{"formula": "YMg9", "sg": "P-6m2", "xc": "r2SCAN meta-GGA", "volume [Å³/atom]": 23.8}
{"formula": "orthorhombic YFO", "sg": "No. 62", "experiment": "band gap = 2.6 eV (n-type), band gap = 2.6 eV (n-type electrode)", "xc": "r²SCAN+U", "calculated least direct gap [eV]": 2.69, "calculated band gap with spin-orbit coupling [eV]": 2.69}
{"formula": "thallium lead zirconium telluride (Tl2Pb2ZrTe5)", "sg": "No. 76", "case": "temperature: 300", "xc": "Boltzmann equation in r²SCAN+rVV10", "mean lattice thermal conductivity in r2SCAN with dispersion forces at 300 K [W/(m K)]": 0.68, "lattice thermal conductivity in its worst direction at 300 K by the Boltzmann equation in r2SCAN [W/(m K)]": 0.64, "ratio of the best direction's lattice thermal conductivity to the worst's at 300 K by the Boltzmann equation in r2SCAN": 1.16, "mean width of the phonons, as a share of their frequency, at 300 K by the Boltzmann equation in r2SCAN [%]": 4.68, "share of the lattice thermal conductivity that is tunnelling between modes at 300 K by the Boltzmann equation in r2SCAN [%]": 31.05}
{"formula": "zinc indium tin nitride (ZnIn2SnN4)", "sg": "No. 31", "case": "temperature: 300, grain: 20", "xc": "Boltzmann equation in r²SCAN+rVV10", "mean lattice thermal conductivity at 300 K by the Boltzmann equation in r2SCAN [W/(m K)]": 48.04, "lattice thermal conductivity in its worst direction at 300 K by the Boltzmann equation in r2SCAN [W/(m K)]": 46.10, "ratio of the best direction's lattice thermal conductivity to the worst's at 300 K by the Boltzmann equation in r2SCAN": 1.09, "mean width of the phonons, as a share of their frequency, at 300 K by the Boltzmann equation in r2SCAN [%]": 0.40, "share of the lattice thermal conductivity that is tunnelling between modes at 300 K by the Boltzmann equation in r2SCAN [%]": 0.00, "mean lattice thermal conductivity in r2SCAN with dispersion forces at 300 K in grains of 20 nm [W/(m K)]": 7.5}
{"formula": "beryllium palladium oxide (Be2PdO3)", "sg": "No. 131", "xc": "a fit to the RPA's screening (on r²SCAN's bands)", "inverse range of the screening [Å⁻¹]": 1.48}
{"formula": "La3Bi2Te3", "sg": "P4/nmm", "xc": "r²SCAN+rVV10", "density [g/cm³]": 7.61, "energy above competing phases [meV/atom]": 11, "cohesive energy [eV/atom]": 4.71, "states at Fermi level [per eV per atom]": 0.30}
{"formula": "gallium aluminum antimonide (GaAl4Sb5)", "sg": "No. 160", "xc": "r²SCAN+rVV10", "bulk modulus [GPa]": 57}
{"formula": "copper manganese germanide (Cu2MnGe)", "sg": "No. 139", "case": "(111) face", "xc": "r2SCAN meta-GGA", "work function [eV]": 4.37}
{"formula": "nickel orthotitanate", "sg": "No. 227", "case": "temperature: 300", "xc": "r²SCAN+U+rVV10", "remark": "without scattering by spins", "lattice thermal conductivity in its best direction at 300 K by the Boltzmann equation in r2SCAN+U [W/(m K)]": 25.59, "mean lattice thermal conductivity with one isotope of each element at 300 K by the Boltzmann equation in r2SCAN+U [W/(m K)]": 26.12, "lattice thermal conductivity along a at 300 K by the Boltzmann equation in r2SCAN+U [W/(m K)]": 25.59, "lattice thermal conductivity along b at 300 K by the Boltzmann equation in r2SCAN+U [W/(m K)]": 25.59, "lattice thermal conductivity along c at 300 K by the Boltzmann equation in r2SCAN+U [W/(m K)]": 25.59}
{"formula": "epsilon-Cu3Sn", "sg": "No. 59", "xc": "r²SCAN+rVV10, from the Fermi surface", "mean plasma frequency [eV]": 7.50}
{"formula": "cesium lead phosphide (CsPbP)", "sg": "No. 186", "case": "temperature: 600, bands: hse06, carriers: holes, doping: 19", "xc": "r²SCAN's bands fitted to HSE06's (with spin-orbit coupling)", "band gap of the bands used, in HSE06 with spin-orbit coupling [eV]": 0.73}
{"formula": "Fe4O5", "sg": "P21", "experiment": "Fe4O5 (Cmcm): volume = 9.94 Å³/atom (diffraction)", "xc": "r²SCAN+U", "volume [Å³/atom]": 10.1}